Simulation summary

HSE06 predicts that CoV3P4 (Pm) has a theoretical bandgap energy of 0.00 eV.

PBEsol+SOC predicts that PuRu (Pm-3m) (+2.4% [110] uniaxial strain, lateral dimensions fixed) (remark: doubtful) has a theoretical bandgap energy of 0.00 eV.

PBEsol+SOC predicts that Fe3Sn2 (R-3m) has a theoretical bandgap energy of 0.00 eV.

r2SCANh predicts that α-PbO2-type GeO2 (Pbcn) (-3% biaxial strain in the (010) plane, other dimensions held) has a theoretical bandgap energy of 4.72 eV. Experimentally, unstrained GeO2 (amorphous) has an optical gap of 5.63 eV.

PBEsol gives Ta5CrMn6 (Immm) a theoretical bandgap energy of 0.00 eV.

HSE06+D3 predicts that C2I4O2Pt2 (C2/c) has a theoretical bandgap energy of 2.70 eV.

HSE06 gives C40 chromium disilicide (+1% [0001] uniaxial strain, lateral dimensions fixed) a theoretical bandgap energy of 1.24 eV. As measured, unstrained CrSi2 (P6222) has a band gap of 0.35 eV.

PBEsol predicts that VSnS3Se (Ima2) (biaxial ε∥ = +1%, (001) plane) has a theoretical bandgap energy of 0.00 eV.

AM05 predicts that CoPt2 (Immm) (udud magnetic order) has a theoretical bandgap energy of 0.00 eV.

LDA gives Mn2Pd3Ag4Au2 (C2/m) (NM calculation) a theoretical bandgap energy of 0.00 eV.

r2SCAN gives Ti4W5 (I4/mmm) (+3.6% [100] uniaxial strain, lateral dimensions fixed) a theoretical bandgap energy of 0.00 eV.

r2SCAN+D3(BJ) predicts that TaNb2WSe8 (Pmm2) has a theoretical bandgap energy of 0.00 eV.

rVV10 predicts that C7H6N4Se (P-1) has a theoretical bandgap energy of 1.69 eV.

GW (G₀W₀@r2SCAN) predicts that Pb2ZrSnO6 (Pmm2) (biaxial ε∥ = -1%, (001) plane) (remark: doubtful: the step to a band edge, which was taken from another method's bands, may not hold here) has a theoretical bandgap energy of 3.47 eV.

HSE06+D3 gives C5N4 (R3c) (at 2 GPa) a theoretical bandgap energy of 7.23 eV.

B3PW91 predicts that AlBiSe (Pnma) has a theoretical bandgap energy of 1.58 eV.

rev-vdW-DF2 gives YScAu2Sn2 (P3m1) a theoretical bandgap energy of 0.00 eV.

PBEsol gives Y3InN2 (P63/mmc) (at 4 GPa) a theoretical bandgap energy of 0.00 eV.

r2SCAN predicts that TiV2NbO8 (C222) has a theoretical bandgap energy of 0.00 eV.

HLE17 predicts that C16H22N2O4S (P1) has a theoretical bandgap energy of 2.06 eV.

PBEsol gives BaSr2Ti3O9 (P4/mmm) (biaxially strained by +3% in the (100) plane, cell otherwise fixed) a theoretical bandgap energy of 1.64 eV.

B3LYP gives As4Te5 (P21/m) a theoretical bandgap energy of 1.84 eV.

r2SCAN gives ZnWO4 (P2/c) (+2% biaxial strain in the (010) plane, other dimensions held) a theoretical bandgap energy of 3.28 eV.

rVV10 gives WS2 (tungsten(IV) sulfide) (P-6m2) (at 3 GPa) a theoretical bandgap energy of 1.00 eV. Experimentally, WS2 (P-6m2) has an optical gap of 2.0 eV (film, 1 layer, photoluminescence).

HSE06+D3(BJ) predicts that C8H7NO2 (P21) has a theoretical bandgap energy of 3.42 eV.

r2SCAN+rVV10 predicts that WV2C (Cmcm) has a theoretical bandgap energy of 0.00 eV.

PBEsol0 gives CsK2TlCl4 (P2/m) (biaxial ε∥ = +1%, (010) plane) a theoretical bandgap energy of 5.60 eV.

rSCAN predicts that delta′-Ti2N (I41/amd) (+2.4% uniaxial strain along [001]) has a theoretical bandgap energy of 0.00 eV.

optB88-vdW predicts that Ba2Ta3O8 (C2/m) (at the lattice parameters of Ba2Ru3O8) has a theoretical bandgap energy of 0.00 eV.

PBEsol predicts that NiAl (nickel monoaluminide) (P213) has a theoretical bandgap energy of 0.00 eV. As measured, NiAl (CsCl structure, Pm-3m) has a band gap of 0 eV (metallic, no gap).

HISS predicts that NpI3 (P63/m) (remark: not the ground state) has a theoretical bandgap energy of 3.30 eV.

PBEsol+DMFT gives Zr4NbC3N2 (R-3m) a theoretical bandgap energy of 0.00 eV.